When monoclinic NaSbP₂S₆ (space group P2₁, #4) is calculated with r2SCAN meta-GGA, the electronic permittivity by r2SCAN is 5.45. When rhombohedral ZrSn(BO₃)₂ (space group R3̄, #148) is calculated with r2SCAN meta-GGA, the electronic permittivity by r2SCAN is 4.25. When monoclinic SrGeI₄ (space group P2₁/m, #11) is calculated with r2SCAN meta-GGA, the electronic permittivity by r2SCAN is 4.82. We ran r2SCAN meta-GGA on trigonal Li₂CaO₂ (space group P3̄m1, #164) and found that its electronic permittivity by r2SCAN is 3.14. We ran r2SCAN meta-GGA on triclinic Ca₃La₂YO₃(BO₃)₃ (space group P1, #1) and found that its electronic permittivity by r2SCAN is 3.41. We ran r2SCAN meta-GGA on triclinic K₂PbH₂S₃ (space group P1, #1) and found that its electronic permittivity by r2SCAN is 4.25. We ran r2SCAN meta-GGA on rock-salt barium oxide and found that its electronic permittivity by r2SCAN is 3.88. Measurements on it find an electronic permittivity of 3.83. When YSc2Se3I3 (space group Pmmn) is calculated with r2SCAN meta-GGA, the electronic permittivity by r2SCAN is 5.74. When tetragonal AgCd₂AlTe₄ (space group I4̄2m, #121) is calculated with r2SCAN meta-GGA, the electronic permittivity by r2SCAN is 7.53. We ran r2SCAN meta-GGA on TlCuS (space group P4/nmm) and found that its electronic permittivity by r2SCAN is 13.28. When Ba2SrNbO5(OH) (space group P21) is calculated with r2SCAN meta-GGA, the electronic permittivity by r2SCAN is 3.82. When cristobalite silica (space group P4₁2₁2, #92) is calculated with r2SCAN meta-GGA, the electronic permittivity by r2SCAN is 2.20. Experimentally, it has an electronic permittivity of 2.202 (along c). We ran r2SCAN meta-GGA on hexagonal barium bromide (BaBr₂) (space group P6̄, #174) and found that its electronic permittivity by r2SCAN is 3.51. When monoclinic LiBiO₂ (space group C2/c, #15) is calculated with r2SCAN meta-GGA, the electronic permittivity by r2SCAN is 4.50. When orthorhombic Sr₂SnSeS₃ (space group Ama2, #40) is calculated with r2SCAN meta-GGA, the electronic permittivity by r2SCAN is 4.95. We ran r2SCAN meta-GGA on orthorhombic KCaIBr₂ (space group Cmcm, #63) and found that its electronic permittivity by r2SCAN is 3.10.